Simulation summary

Calculations on YAG (Y3Al5O12) in Ia-3d with LAK yield an E_form of -3.56 eV/atom. When it is measured, the formation enthalpy is -7177 kJ/mol (298 K, calorimetry).
With HSEsol, we obtain for GeTe₄Zr in Cmc2₁, No. 36 an atomic volume of 29.2 Å3/atom. Experiment gives GeTe4Zr (Cmc21) a volume of 29.04 Å³/atom (150 K, diffraction).
With MS2, we obtain for A-type praseodymium sesquioxide in P3̄m1, No. 164 a cell length a of 3.867 Å and a unit cell dimension c of 6.039 Å. As measured, it has a = 3.851, c = 5.996 Å (hexagonal La2O3 type).
Calculations on Al₂Mn₃O₁₂Si₃ garnet with optB86b-vdW yield an atomic volume of 9.9 Å3/atom. Experiment gives Al2Mn3O12Si3 (Ia-3d) a volume of 9.77 Å³/atom (103 K, diffraction).
With r2SCANh, we obtain for GdAlO3 perovskite in Pnma a bulk modulus B of 207 GPa. In the lab, GdAlO3 (Pnma) shows a bulk modulus of 203 GPa (perovskite, isotropic aggregate).
Calculations on Magnéli phase tetravanadium heptoxide with B3LYP yield a V spin magnetic moment m_s of 1.48 μB.
With r2SCAN+rVV10, we obtain for B₅BaKO₉ in P2₁/c, No. 14 a cell length a of 6.669 Å, a cell length b of 14.378 Å, a unit cell dimension c of 8.363 Å and an interaxial angle β of 104.54 deg.
Calculations on Heusler alloy GeRu₂Ti with DFT-HSE06 yield a cell length a of 6.010 Å. When it is measured, a = 6.034 Å (polycrystal, 300 K, powder X-ray diffraction).
Calculations on chromium heminitride in P3̄1m, No. 162 with rVV10 yield an atomic volume of 10.0 Å3/atom. In experiments on it, the volume is 9.97 Å³/atom (diffraction).
With B3LYP, we obtain for AgLaSb₂ in P4/nmm, No. 129 an atomic volume of 28.2 Å3/atom.
With HSEsol, we obtain for rock-salt vanadium mononitride in Fm3̄m, No. 225 a cell length a of 4.144 Å. As measured, VN (Fm-3m) has a = 4.13 Å (NaCl type).
Calculations on rock-salt CaS in Fm-3m with SCAN yield a cell length a of 5.683 Å. Experimentally, it has a = 5.69 Å (cubic).
With vdW-DF-cx, we obtain for chromium trifluoride in R3̄c, No. 167 a Cr spin magnetic moment m_s of 2.39 μB. Experimentally, CrF3 (R-3c) has an ordered moment of 3 μB (for Cr, 4.2 K).
Calculations on bismuth oxyselenide in I4/mmm, No. 139 with rVV10 yield an atomic volume of 19.5 Å3/atom. Measurements on it find a volume of 18.49 Å³/atom (diffraction).
With DFT-PBEsol, we obtain for CsCl-type CsBr in Pm-3m an atomic volume of 38.2 Å3/atom.
Calculations on Ba₂CuO₆Te in C2/m, No. 12 with r2SCANh yield an atomic volume of 14.1 Å3/atom. When Ba2CuO6Te (I4/m) is measured, the volume is 13.50 Å³/atom (diffraction).
Calculations on B20 cobalt monosilicide in P2₁3, No. 198 with DFT-r2SCAN yield a net spin moment of 0.00 μB/atom.
With r2SCAN+rVV10, we obtain for B₁₅Na in Imma, No. 74 an E_form of -0.07 eV/atom.
Calculations on AgRb₂S₄V in Fddd, No. 70 with vdW-DF3-opt2 yield an E_form of -1.02 eV/atom.
Calculations on geikielite (magnesium metatitanate) in R3̄, No. 148 (structure relaxed at the r²SCAN level) with r2SCAN with independent particles and HSE06's gap, at 589 nm yield a refractive index (RI) of 2.10 and a birefringence δ of 0.185. When it is measured, the refractive index is 2.19 (geikielite (hexagonal), mean index).
Calculations on A-type cerous oxide (lattice parameters and atomic positions from r2SCAN+U) with r2SCAN0 yield a calculated band gap of 4.11 eV. Experimentally, it has a band gap of 2.4 eV (optical measurement).
Calculations on ytterbium hexaboride in Pm3̄m, No. 221 with r2SCAN+D3 yield an E_form of -0.50 eV/atom.
With r2SCAN0, we obtain for D023 HfAl3 in I4/mmm an atomic volume of 16.8 Å3/atom.
Calculations on manganese metagermanate in Pbca, No. 61 with BEEF-vdW yield a calculated direct gap E_g^dir of 0.82 eV.